According to r²SCAN, Ge4Ni3PtY2 [#115] has a zz component of the Pt electric-field-gradient tensor in its principal axis system of -8.36 ×10²¹ V/m² and a Pt quadrupolar asymmetry parameter ηQ of 0.00.
According to r²SCAN, GaNiPt6 [#123] has an average Bader volume of Ni of 9.9 Å³, an average Bader volume of Pt of 16.2 Å³ and an average Bader volume of Ga of 10.2 Å³.
According to a dielectric-dependent hybrid + spin-orbit coupling, KNbO3/BaTiO3, coherently strained to (001)-oriented SrTiO3 (remark: this method failed a lab check: barrier for electrons) has a conduction-band edge of BaTiO3 above that of KNbO3 of 0.449 eV.
At the G₀W₀@r2SCAN, plus r2SCAN's shift by spin-orbit coupling level, AlO8Te2V [#14] (after r2SCAN+rVV10 structural relaxation) shows a computed band gap of 4.46 eV. Experimentally, it has a band gap of 2.9 eV (UV-vis diffuse reflectance).
According to r²SCAN, the 197Au Mössbauer spectrum of AgAu6Ba2Ga [#166] has a quadrupolar splitting for Au of -2.76 mm/s, a zz component of the Au electric-field-gradient tensor in its principal axis system of -25.7 ×10²¹ V/m² and an Au quadrupolar asymmetry parameter ηQ of 0.30.
At the r2SCAN+rVV10 shifted to the HSE06 gap level, C24H22I6S6 [P-1] shows a direct absorption coefficient at 589 nm of 11 per μm.
According to r²SCAN, Si on Al's site next to a vacancy of O in theta-Al2O3 [C2/m] (remark: some electrons of Si_Al–v_O(-4) may be the host's own; Si_Al–v_O(-4) may not be converged) has a metastable (−3/−4) CTL above the VBM of 5.38 eV.
According to r2SCAN+rVV10, 1L-WTeSe/1L-Bi2Se3 (remark: unreliable, as it has next to no gap) has a potential step due to the interface dipole of -0.10 eV.